[revTPSS] TaWCo6 (Fm-3m): volume = 11.3 Å3/atom
[GGA-PBEsol] rutile GeO2 (P42/mnm), -1% uniaxial strain along [100]: calculated band gap = 1.60 eV; vs experiment: unstrained GeO2 (rutile, P42/mnm): band gap 4.68 eV
[PBE+U] VMn4CdO8 (C2): formation energy per atom = -2.04 eV/atom
[GGA-PBE] TiTa (Cmmm), (010) plane strained biaxially by +0.5%: volume = 17.7 Å3/atom
[AM05] PtAg (P-6m2): volume = 15.7 Å3/atom
[GGA-PBEsol] GeSi2 (P3m1): volume = 20.8 Å3/atom
[GGA-PBEsol] AlTaO2Se2 (Cmmm): lattice parameter a = 6.381 Å, cell length b = 8.613 Å, c-axis length = 3.346 Å, density ρ = 7.185 g/cm³, nearest-neighbor distance averaged over all atoms = 2.145 Å
[GGA-PBE] K2Sn2AsSb (P3m1), uniaxial strain ∥ [1-100]: +1% (remark: doubtful: the gap is so narrow that the bands may be inverted): hole effective mass mh* harmonically averaged over directions = 0.347 m_0
[GFN1-xTB (tight binding)] β-Si3N4, (0001) plane strained biaxially by -1.5%: calculated band gap = 5.25 eV; vs experiment: unstrained Si3N4 (amorphous): band gap 5.0 eV (298 K)
[SevenNet-0 (machine-learned potential)] theta-TaN (P-6m2), +3% biaxial strain in the (0001) plane: volume = 11.4 Å3/atom; vs experiment: unstrained TaN (P-6m2): volume 10.78 Å³/atom (diffraction)
[PBE+D3(BJ)] W2TiReS8 (P3m1): total magnetic moment per atom = 0.03 μ_B/atom
[PBE+D3(BJ)] CdSbS3 (C2/m): effective mass of electrons = 0.21 m_0
[vdW-DF] NaScO2 (I4_1/amd): effective mass of electrons = 0.88 m_0
[PBE+SOC] Ge5Sn3 (P3m1): average DOS within approximately ±0.2 eV of the Fermi level = 0.050 states/eV per atom
[MACE-MPA-0 (machine-learned potential)] GeSiN2O (Cc): formation energy per atom = -1.19 eV/atom
[mBJ] MgCr2O4 (I4_1/amd): effective mass of electrons = 1.96 m_0
[MACE-MPA-0 (machine-learned potential)] TaVO5 (Pm): volume = 13.2 Å3/atom; vs experiment: TaVO5 (Pnma): volume 16.19 Å³/atom (diffraction)
[GGA-PBEsol] ScInAlN3 (Imm2), under uniaxial strain of +2.4% in the [001] direction, other dimensions fixed: hole effective mass mh* harmonically averaged over directions = 0.499 m_0, strain energy = 7.151 meV atom⁻¹, uniaxial stress σ (positive in tension) = 9.251 GPa
[HSEsol] CdAlGaS4 (I-4), (110) plane strained biaxially by -3%: calculated direct gap Eg,dir = 3.299 eV
[GGA-PBE] Ba4Zn2AsPBi2 (Cm): shortest Bi–neighbor distance in the first coordination shell = 2.896 Å, d_max from Bi to its first coordination shell = 2.931 Å
[rVV10] GeTiCSn (R3m): formation energy per atom = 0.23 eV/atom
[rigid-ion Morse (force field)] MgZnO2 (R3m), uniaxial strain ∥ [11-20]: +2.4%: strain energy = 1.682 meV atom⁻¹, uniaxial stress σ (positive in tension) = 1.804 GPa
[GGA-PBEsol] LaTi2ScO6 (Cm): average Sc-site bond length (2 nearest neighbors) = 2.102 Å
[GGA-PBE] MnPd2Sb (P4/mmm), P4/mmm-type order, 33% pairs of dissimilar atoms: volume = 17.2 Å3/atom; vs experiment: MnPd2Sb (Fm-3m): volume 16.57 Å³/atom (diffraction)
[r²SCAN] L11 CuPt (R-3m) (remark: doubtful): average DOS within approximately ±0.2 eV of the Fermi level = 0.397 states/eV per atom
[GGA-PBEsol] MnFePd2 (P4/mmm) (remark: not the ground state): average DOS within approximately ±0.2 eV of the Fermi level = 1.067 states/eV per atom, average band velocity magnitude at EF = 3.095 10⁵ m/s, spin polarization near the Fermi level = -66.24 %, maximum site-projected spin moment = 3.614 Bohr magnetons
[rVV10] MnBr2 (C2/m), +0.8% biaxial strain in the (001) plane: maximum site-projected spin moment = 4.390 Bohr magnetons, strain energy = 0.708 meV atom⁻¹, avg. in-plane stress (+ = tension) = 0.519 GPa; vs experiment: unstrained MnBr2 (CdI2 type, P-3m1): ordered moment 5 μB (for Mn)
[GGA-PBE] BaZnOSe (Pm), +3% biaxial strain in the (001) plane: volume = 23.8 Å3/atom
[GGA-PBEsol] MnFeTi2O6 (R3), at 1.5 gigapascals: volumetric strain = -0.851 %
[GGA-PBEsol] Ga3AlAs4 (Pmm2), (100) plane strained biaxially by -1%: hole effective mass mh* harmonically averaged over directions = 0.122 m_0, strain energy = 2.298 meV atom⁻¹, avg. in-plane stress (+ = tension) = -1.534 GPa
[r²SCAN] K2HfF6 (Fm-3m) (remark: doubtful): volume = 16.8 Å3/atom
[optB88-vdW] In4AlP5 (R3m): effective mass of electrons = 0.06 m_0